DFT results

rev-vdW-DF2 gives GeSe2 (space group P-3m1) an electronic density of states near the Fermi level (within about 0.2 eV) of 0.318 states/eV per atom and an average band velocity magnitude at E_F of 3.345 10⁵ m/s.

MACE-MPA-0 (machine-learned potential) predicts that SnNbPb2O6 (space group I4/m) has a ΔE_f of -1.80 eV per atom.

rev-vdW-DF2 predicts that CrPtTe4 (space group P2/m) (at 4 GPa) has an electronic density of states near the Fermi level (within about 0.2 eV) of 0.360 states/eV per atom, a spin polarisation near the Fermi level of 13.08 % and a largest single-site spin moment (m_max) of 2.751 Bohr magnetons.

DFT (PBEsol) predicts that Cr3Si (space group Fm-3m) (+1% biaxial strain in the (110) plane) has an electronic density of states near the Fermi level (within about 0.2 eV) of 0.846 states/eV per atom, an average band velocity magnitude at E_F of 2.829 10⁵ m/s, a spin polarisation near the Fermi level of -3.55 %, a largest single-site spin moment (m_max) of 0.740 Bohr magnetons, an energy difference ΔE with respect to the unstrained lattice of 2.261 meV atom⁻¹ and a mean in-plane stress (negative in compression) of 3.855 GPa.

r2SCAN meta-GGA gives CdAu3 (space group Fm-3m) an a of 6.632 Å, a ρ of 16.02 g cm⁻³ and a ⟨d_NN⟩ of 2.872 Å.

DFT (PBEsol) predicts that Ru2P (space group P-62m) has an atomic volume of 13.0 A^3/atom. As measured, Ru2P (Pnma) has a volume of 13.09 Å³/atom (diffraction).

DFT-LDA gives OsSr2GeO6 (space group Fm-3m) a magnetization M of 0.00 μB per atom.

CHGNet 0.3.0 (machine-learned potential) predicts that antiperovskite AlGd3C (+1% biaxial strain parallel to (001)) has an atomic volume of 24.5 A^3/atom.